DFT results

Compound & Symmetry & Case & Functional & Remark & Calculated E$_g$ [eV] & observed \\
\hline
1T-PtTe$_2$ & - & +1% [11$\bar{2}$0] uniaxial strain & HSE12+SOC & - & 0.00 & PtTe2 (layered 1T, P-3m1): band gap = 0.5 eV (monolayer, scanning tunneling spectroscopy) \\
Pb$_2$SnS$_3$ & Immm & (010)-plane biaxial strain: +1.5%, cell clamped out of plane & AM05 & doubtful: the gap is so narrow that the bands may be crossed or inverted & 0.10 & - \\
PtSb$_2$ & Fm$\bar{3}$m & - & WC & - & 0.00 & PtSb2 (Pa-3): band gap = 0.1 eV (indirect, approximate, optical absorption) \\
TeS$_2$ & C2 & under biaxial strain of +2.4% in the (100) plane & HSE06+D3(BJ) & - & 1.71 & - \\
Al$_7$As$_5$Sb$_2$ & R3m & at 3 gigapascals & DFT-HSE06 & - & 1.04 & - \\
Cd$_4$Hg$_2$STe$_5$ & P3m1 & - & DFT-HSE06 & - & 0.39 & - \\
In$_2$NSb & Pmc2$_1$ & - & WC & - & 0.00 & - \\
Ca$_2$VN$_3$ & C2/c & in the unit cell of Ca$_2$NbN$_3$ & DFT-HSE06 & - & 1.40 & - \\